compound & symmetry & case & method & theoretical band gap E$_{g}$ [eV] & lab value \\
\hline
ZrPbCa$_{2}$O$_{6}$ & P2$_{1}$/c, no. 14 & - & HSE & 2.63 & - \\
Sn$_{2}$Mg$_{5}$Se$_{3}$I$_{8}$ & P$\bar{3}$m1, no. 164 & - & G0W0 with spin-orbit coupling & 1.37 & - \\
LiB4N4 & C2/m & - & HSE & 3.35 & - \\
Sr2PbBi2Si3O12 & P-1 & - & HSE & 3.88 & - \\
Cd$_{7}$HgTe$_{8}$ & F$\bar{4}$3m, no. 216 & - & G0W0 with spin-orbit coupling & 1.19 & - \\
GaSc$_{3}$O$_{6}$ & R$\bar{3}$, no. 148 & - & r²SCAN & 4.96 & - \\
TaKO$_{2}$ & P6$_{3}$/mmc, no. 194 & - & HSE & 1.96 & - \\
Ti$_{2}$HfO$_{6}$ & C2/m, no. 12 & - & HSE & 4.04 & - \\
NaBi4S7 & P-3m1 & - & r²SCAN+rVV10 & 0.00 & - \\
Zn$_{11}$PbTe$_{8}$Se$_{4}$ & P1, no. 1 & - & r²SCAN+rVV10 & 1.21 & - \\
Pd$_{2}$CaB & P6$_{2}$22, no. 180 & - & r²SCAN & 0.00 & - \\
GeSeS & P2$_{1}$/c, no. 14 & - & DD-RSH-CAM with spin-orbit coupling & 3.16 & - \\
Nb2C & P-3m1 & - & r²SCAN+rVV10 & 0.00 & NbC0.5 (alloy, orthorhombic): band gap = 0 eV (a metal, no gap) \\
Ba7Hf4O13(O2)2 & C2/c & - & r²SCAN+rVV10 & 3.70 & - \\
PtRb$_{2}$I$_{6}$ & Fm$\bar{3}$m, no. 225 & - & r²SCAN & 0.62 & optical gap = 1.33 eV (powder) \\
Ta$_{2}$Zn$_{2}$CuN$_{5}$ & Cmc2$_{1}$, no. 36 & - & HSE & 2.93 & - \\
GeSe2 & Fdd2 & - & evGW0 & 3.13 & GeSe2 (amorphous): optical gap = 2.2 eV (optical absorption) \\
RbPbCl3 & Pnma & - & HSE & 3.41 & - \\
GaLiO$_{2}$ & Pnma, no. 62 & - & DD-RSH-CAM with spin-orbit coupling & 7.16 & GaLiO2 (orthorhombic, Pna21): band gap = 5.6 eV \\
SnMg$_{2}$SiAs$_{4}$ & I$\bar{4}$, no. 82 & - & DD-r²SCANH with spin-orbit coupling & 2.04 & - \\
Sn$_{3}$Al$_{4}$Ga$_{6}$Mg$_{3}$P$_{16}$ & P$\bar{4}$3n, no. 218 & - & HSE & 2.34 & - \\
In2AsP & I-42d & start: r²SCAN & GW (G0W0 from r²SCAN) & 0.81 & - \\
Bi$_{2}$CaO$_{5}$ & Pbca, no. 61 & - & HSE & 1.68 & - \\
fergusonite NbLaO$_{4}$ & C2/c, no. 15 & - & DD-r²SCANH with spin-orbit coupling & 6.27 & optical gap = 4.35 eV (from a fit that allows for excitons, at an unstated temperature, by diffuse reflectance, on a powder) \\
PbTe$_{23}$S$_{12}$O$_{84}$ & P1, no. 1 & - & HSE & 2.73 & - \\
Ti$_{36}$N$_{43}$H & R3, no. 146 & spin-paired calculation & r²SCAN & 0.00 & - \\
CuZn2GaTe4 & P2221 & - & HSE & 1.43 & - \\
GeSi$_{5}$ & Pbam, no. 55 & - & an optimally tuned hybrid with spin-orbit coupling & 1.47 & - \\
BeSi4Te & P3m1 & - & HSE & 0.93 & - \\
CaRhOHTe$_{2}$ & R3m, no. 160 & - & r²SCAN+rVV10 & 0.60 & - \\
Ba$_{5}$Ta$_{2}$O$_{11}$ & Cmcm, no. 63 & - & HSE & 4.48 & - \\
AlGa$_{2}$Te$_{3}$ & C2/m, no. 12 & - & HSE & 1.91 & - \\